[PBEsol] Ta8Au (I4/mmm), (110) surface, 20.4 Å film: calculated bandgap = 0.00 eV
[PBEsol] Ga6Al2P7Sb (P1), In atom occupying an Al lattice site (next to 2 P and 2 Sb), 1/4 substitution: calculated widest band gap in the vicinity of the Fermi level = 0.479 eV, calculated energy separation between the highest filled and lowest empty states = 0.479 eV
[r2SCAN] Ca2MgCu2 (P-3m1), neutral N interstitial, 30-atom cell: DOS near EF (about ±0.4 eV) = 0.538 states/eV per atom
[r2SCAN+D3(BJ)-ATM] LiBeN (001) surface (P21/c), 7.1 Å slab: calculated lowest direct band-gap energy E_dir = 2.056 eV
[r2SCAN] V2MoB4 (100) surface (Immm), 4.5 Å slab: DOS near EF (about ±0.2 eV) = 0.302 states/eV per atom
[r2SCAN] EuAu2Ge2 (I4/mmm), neutral Ge vacancy defect, 25-atom host supercell: DOS near EF (about ±0.4 eV) = 1.399 states/eV per atom, near-EF spin polarization = 74.37 %, total spin magnetic moment of the cell = 34.55 Bohr magnetons, maximum local spin moment = 6.461 Bohr magnetons
[r2SCAN+D3(BJ)-ATM] In8Te3Se4S (P3m1), neutral In vacancy (site 3 of 8), 48-atom cell (remark: doubtful: the moment doesn't fit the electron count, so bands are partly filled on this k-mesh): total spin magnetic moment of the cell = 0.553 Bohr magnetons, maximum local spin moment = 0.056 Bohr magnetons
[r2SCAN+SOC] SrSn2Se3 (Pmc21): directionally averaged hole effective mass (harmonic mean) = 0.368 m0
[r2SCAN+rVV10] CaCoPdGe2 (I-4m2): DOS near EF (about ±0.4 eV) = 0.494 states/eV per atom, near-EF spin polarization = -3.68 %, maximum local spin moment = 1.305 Bohr magnetons
[PBEsol] Sr3Sc2O5Te (P4/mmm): C13 = 46.34 GPa, C33 = 110.4 GPa, C44 = 40.96 GPa, Poisson's ratio νH in the Hill approximation = 0.272
[PET-MAD-S 1.6 (machine-learned potential)] PdAuAgCu (P4mm): C44 = 53.18 GPa, Poisson's ratio νH in the Hill approximation = 0.375, longitudinal sound velocity vl (polycrystalline) = 3.620 km s⁻¹, polycrystalline shear wave velocity = 1.620 km s⁻¹, Debye temperature from elastic wave velocities = 218.7 K
[HISS] Tl2ReCl2Br4 (C2/m), (110) surface, 5.7 Å film (remark: not the ground state): calculated bandgap = 3.21 eV
[PET-OMat-S (machine-learned potential)] CrFe5Ni6 (C2/m) (remark: without LO-TO splitting): ω_max(Γ) = 279 cm⁻¹
[PBEsol+D3] beta-KSiH3, Ge atom occupying a Si lattice site, 1/8 substitution (remark: doubtful: it includes the strain energy of another functional's geometry): energy of substitution = 0.03 eV
[LDA] V3Si2 (P4/mbm) (remark: doubtful: it includes the strain energy of another functional's geometry): heat of formation = -0.54 eV per atom
[HSE06+D3] InSbS2Se (P21/m), sheet, 1 layer: ionization energy = 6.28 eV
[HISS+SOC] Rb2PtTe2 (100) surface (Immm), 6.0 Å slab (remark: doubtful): electron work function = 3.36 eV
[r2SCAN+SOC] Mo4BSi (110) surface (P4/mcc), 8.1 Å slab: calculated bandgap = 0.00 eV
[HISS] BaGdCl5 (C2/c), neutral Cl vacancy defect (site 1 of 3), 28-atom host supercell: calculated widest band gap in the vicinity of the Fermi level = 5.464 eV, calculated energy separation between the highest filled and lowest empty states = 0.246 eV, total spin magnetic moment of the cell = 29 Bohr magnetons, maximum local spin moment = 7.145 Bohr magnetons
[N12] Pb5SSe4 (I4/m) (remark: doubtful: it includes the strain energy of another functional's geometry): heat of formation = -0.46 eV per atom
[r2SCAN] Mg14CrGa (P-6m2), neutral Cr-on-Mg antisite defect (next to 1 Cr, 1 Ga and 10 Mg), 32-atom host supercell: DOS near EF (about ±0.4 eV) = 0.359 states/eV per atom, near-EF spin polarization = -6.28 %, total spin magnetic moment of the cell = 12.59 Bohr magnetons, maximum local spin moment = 4.219 Bohr magnetons
[SOGGA] Sb2AsS2 (C2/m), Sn atom occupying an As lattice site, 1/6 substitution: calculated energy separation between the highest filled and lowest empty states = 0.000 eV
[r2SCAN] PtAg2 (10-11) surface (P-3m1), 4.6 Å slab: surface formation energy = 1.48 J m-2
[EAM (force field)] Co2NiPtCu6 (Pm): G_Hill = 58.79 GPa, VRH Young's modulus = 155.8 GPa, maximum phonon frequency at Γ (simulation cell) = 292.1 cm⁻¹, mixing energy relative to CoNiCu3 and CoPtCu3 in the R3m structure = -14.78 meV per atom, Poisson's ratio νH in the Hill approximation = 0.325, longitudinal sound velocity vl (polycrystalline) = 4.591 km s⁻¹
[r2SCAN] BaZnO2 (P3121): V/N = 16.8 Å³/atom; vs experiment: volume = 17.00 Å³/atom (diffraction)
[r2SCAN] K2NiCl4 (I4/mmm), (001) surface, 15.0 Å film: mean NN distance = 2.623 Å, z_max − z_min of the slab's atomic positions = 12.52 Å, shortest interatomic distance d_min = 2.387 Å
[HSE12s+SOC] CaAl2Si2-type BaMg2As2 (11-20) surface, 8.9 Å slab (remark: doubtful: it includes the strain energy of another functional's geometry): surface formation energy = 0.71 J m-2
[PET-OMat-S+D3(BJ) (machine-learned potential)] Cu2CdSiS2Se2 (C2), Bi atom occupying a Cd lattice site, 1/4 substitution: energy of substitution = 1.67 eV
[rVV10] SeS2 (P1), Bi atom occupying a Se lattice site (site 1 of 2), 1/12 substitution: average distance from the impurity site to the 2 nearest atoms = 2.711 Å, volume change per atom = -0.498 %
[r2SCAN] H4CoO2Br2 (C2/m): maximum local spin moment = 2.628 Bohr magnetons
[WC] MgLaAg2 (11-20) surface (P63/mmc), 9.6 Å slab: electron work function = 2.96 eV
[optB88-vdW] PbGe4O9 (C2), neutral H interstitial, 28-atom host supercell: calculated widest band gap in the vicinity of the Fermi level = 3.591 eV, calculated energy separation between the highest filled and lowest empty states = 0.000 eV